{"formula": "orthorhombic Ti₃SiO", "sg": "No. 63", "xc": "BEEF-vdW", "density of states within about 0.2 eV of the Fermi level [states/eV per atom]": 0.454}
{"formula": "rhombohedral Mg₂Zn₂S₃Se", "sg": "No. 160", "case": "Cd_Zn (next to 4 S), 1 in 8", "xc": "hybrid DFT (HSE06)", "theoretical widest gap near the Fermi level [eV]": 3.040, "theoretical gap between filled and empty levels [eV]": 3.040}
{"formula": "tetragonal Ba₂AuSb", "sg": "No. 123", "xc": "SevenNet-0 (machine-learned potential)", "bulk modulus [GPa]": 27}
{"formula": "rhombohedral Sb₄Se₃", "sg": "No. 166", "case": "Te_Se (site 3 of 3), 16.7% Te", "xc": "r²SCAN+D3(BJ)", "lattice constant a [Å]": 4.145, "lattice constant c [Å]": 81.59, "mean distance from the doped site to its 3 nearest neighbours [Å]": 2.977, "change in volume per atom [%]": 2.263}
{"formula": "Hf3ZrO8", "sg": "C2/m", "case": "neutral O vacancy (site 1 of 3), 36-atom cell, from the pure elements", "xc": "r²SCAN+rVV10", "remark": "doubtful: it includes the strain energy of another functional's geometry", "defect formation energy [eV]": 7.4}
{"formula": "orthorhombic Ti₅Co₆Cu", "sg": "No. 71", "xc": "DFT (r2SCAN)", "lattice constant a [Å]": 4.045, "lattice constant b [Å]": 6.116, "lattice constant c [Å]": 12.04, "density [g/cm³]": 7.318, "mean distance to the nearest neighbour [Å]": 2.474, "shortest distance between two atoms [Å]": 2.447}
{"formula": "tetragonal La₄Ag₂O(001) surface", "sg": "No. 139", "case": "15.1 Å film", "xc": "HSEsol", "density of states within about 0.2 eV of the Fermi level [states/eV per atom]": 0.619}
{"formula": "monoclinic Sc₆As₃Sb₂Bi", "sg": "No. 12", "xc": "DFT-PBEsol", "energy of formation [eV per atom]": -1.1}
{"formula": "hexagonal cobalt(0001) surface", "sg": "No. 191", "case": "10.4 Å film", "xc": "hybrid DFT (HSE06)", "largest spin moment on one atom [μB]": 2.279}
{"formula": "trigonal Ga₆PAs₅", "sg": "No. 157", "case": "Sn_As (site 2 of 2), 1 in 15", "xc": "r²SCAN+D3(BJ)-ATM", "remark": "doubtful", "substitution energy [eV]": 1.9}
{"formula": "tetragonal TiMnTe₈", "sg": "No. 89", "xc": "HISS", "remark": "doubtful: it relaxed to a cell whose proportions differ from the given one's by over 8%", "density of states within about 0.4 eV of the Fermi level [states/eV per atom]": 0.279, "spin polarisation near the Fermi level [%]": 18.63, "largest spin moment on one atom [μB]": 4.648}
{"formula": "hexagonal Mg₄IrPtSn₂", "sg": "No. 187", "case": "Mn_Ir, 1 in 4", "xc": "HISS", "remark": "doubtful", "net spin moment of the cell [μB]": 3.813}
{"formula": "Ga2Te5", "sg": "I4/m", "xc": "DD-r²SCANH", "theoretical widest gap near the Fermi level [eV]": 1.594, "theoretical gap between filled and empty levels [eV]": 1.594, "observed": "Ga2Te5 (I4/m): smallest direct gap 1.36 eV (film, optical absorption corrected for scattering)"}
{"formula": "NbNi2Al", "sg": "P4/mmm", "case": "(110) surface, 9.8 Å film", "xc": "HISS", "work function [eV]": 4.4}
{"formula": "monoclinic Sc₈Ir₄ZnIn", "sg": "No. 12", "xc": "PET-OMat-S (machine-learned potential)", "bulk modulus [GPa]": 106}
{"formula": "α-strontium metatantalate", "xc": "DSH", "theoretical widest gap near the Fermi level [eV]": 5.997, "theoretical gap between filled and empty levels [eV]": 5.997, "observed": "band gap 4.4 eV (powder, diffuse-reflection absorption spectroscopy)"}